Computed values

Crystal, Symmetry, Case, Functional, V/N [Å3/atom], experiment
A15 Nb3Sn, -, uniaxial strain ε = +2.4% along [001], DFT-HSE06, 18.5, unstrained Nb3Sn (Pm-3n): volume 18.33 Å³/atom (diffraction)
Nb2MoPt, P4/mmm, -, DFT (LDA), 16.1, -
SiSSe, P2_1/c, uniaxial strain ε = +1% along [001], r2SCAN+D3(BJ), 25.0, -
WIr2Co, Ama2, -, DFT-PBEsol, 13.4, -
Pb4MgS2Se3, R-3m, -, r2SCAN+SOC, 26.4, -
MoIr2Co, Ama2, uniaxial strain ε = +1% along [100], DFT-r2SCAN, 13.8, -
CdZn6Se7, R3m, -, DFT-r2SCAN, 23.5, -
ordered Mg0.75Zn0.25S0.75Te0.25, Pm, -, MACE-MPA-0 (machine-learned potential), 24.8, -
Na2AgTlF6, R3, pressurized to 5 GPa, DFT-PBEsol, 13.6, -
W3ZrS7Te, P3m1, under biaxial strain of +0.8% in the (0001) plane, r2SCAN+D3(BJ), 20.0, -
Sc2InSbO6, R3, -, WC, 12.7, -
MgGeO3, P21/m, -, rev-vdW-DF2, 12.3, "MgGeO3 (C2/c): volume 10.88 Å³/atom (293 K, diffraction)"